DFT results

Crystal, Space group, System, Theory, Remark, Result, experimental value
MgCu2O3, "P3m1, #156", -, RPBE, -, volume 12.5 Å³ per atom, MgCu2O3 (Pmmn): volume = 9.94 Å³/atom (diffraction)
yttrium tantalate, "P-4m2, #115", -, DFT (LDA), -, energy of formation -3.47 eV per atom, "YTaO4 (M' monoclinic, P2/c): formation enthalpy = -2067 kJ/mol, or -3.571 eV/atom (powder, 298 K, oxide melt solution calorimetry with literature oxide enthalpies)"
TaNbCN, "Pm, #6", -, LAK, -, density of states within about 0.2 eV of the Fermi level 0.489 states/eV per atom, -
GaBP2, "R3m, #160", -1.5% biaxial strain in the (0001) plane, HSEsol, -, calculated smallest direct gap 2.200 eV, -
PtAgCuAl, Pmmm, -, DFT-PBEsol, -, lattice constant a 3.602 Å; lattice constant b 3.849 Å; lattice constant c 4.092 Å; density 11.52 g/cm³; mean distance to the nearest neighbour 2.636 Å; shortest distance from Cu to its first shell of neighbours 2.636 Å, -
Ti5Nb, Pmmm, -, PET-MAD-S 1.6 (machine-learned potential), doubtful: it relaxed to a cell whose proportions differ from the given one's by over 8%, volume 17.6 Å³ per atom, -
platinum(IV) sulfide, "P-3m1, #164", -, PET-MAD-S 1.6+D3(BJ) (machine-learned potential), doubtful: it relaxed to a cell whose proportions differ from the given one's by over 8%; without LO-TO splitting, top optical phonon 352 cm⁻¹, "PtS2 (P-3m1): highest zone-centre phonon = 343 cm⁻¹ (film, Raman)"
HfZr2N3, Cmcm, -1% biaxial strain in the (001) plane, DFT-PBEsol, -, volume 11.5 Å³ per atom, -